[r2SCAN] AlPt2Ti2Sb (space group No. 122): ΔHf = -1.00 eV per atom
[r2SCAN+rVV10] AcSBr (space group No. 166): ΔHf = -2.44 eV per atom
[r2SCAN+rVV10] Mo2W8V2O35 (space group No. 1): ΔHf = -2.29 eV per atom
[r2SCAN+rVV10] K4SnSe4 (space group P-43n): ΔHf = -1.21 eV per atom
[r2SCAN] Hf4CuS8 (space group No. 156): ΔHf = -1.62 eV per atom
[HSE06] BeCu2SiSe4 (space group No. 82): ΔHf = -0.57 eV per atom
[r2SCAN] Sn3CaO7 (space group No. 2): ΔHf = -2.08 eV per atom
[r2SCAN] Mn2As (space group Pnma): ΔHf = -0.34 eV per atom
[r2SCAN+rVV10] In2Se3 (space group No. 164): ΔHf = -0.65 eV per atom; vs expt.: In2Se3 (R3m): formation enthalpy = -275.8 kJ/mol (recommended value from an assessment of experiments)
[PBEsol] W4Ta (space group No. 87): ΔHf = -0.08 eV per atom
[r2SCAN] Mg5O4Te (space group No. 113): ΔHf = -2.35 eV per atom
[r2SCAN+rVV10] Al2In2LiSb3Te2 (space group No. 119): ΔHf = -0.43 eV per atom
[r2SCAN+rVV10] Cr8GaTe16 (space group No. 166): ΔHf = -0.36 eV per atom
[r2SCAN+rVV10] Ga2Cu9IrNi4 (space group No. 65): ΔHf = -0.06 eV per atom
[r2SCAN] B3AsP2 (space group No. 156): ΔHf = -0.32 eV per atom
[optB86b-vdW] Nb3Si2Se6F6 (space group No. 150): ΔHf = -1.80 eV per atom
[r2SCAN+rVV10] MgHgGeSiAsP3 (space group P1): ΔHf = -0.24 eV per atom
[r2SCAN+U] Ni7Ag24SrF48 (space group No. 2): ΔHf = -1.62 eV per atom
[r2SCAN] Zr15AuBi16O56 (space group No. 1): ΔHf = -2.47 eV per atom
[r2SCAN] Co3Ta2Ge (space group No. 194): ΔHf = -0.23 eV per atom
[rev-vdW-DF2] PtSeI (space group No. 59): ΔHf = -0.23 eV per atom
[r2SCAN+U] Mo2Ag6O9 (space group No. 166): ΔHf = -1.00 eV per atom
[r2SCAN] Be3Mo2Si (space group No. 212): ΔHf = -0.38 eV per atom
[r2SCAN] ZrTa2SnC2 (space group P-3m1): ΔHf = -0.65 eV per atom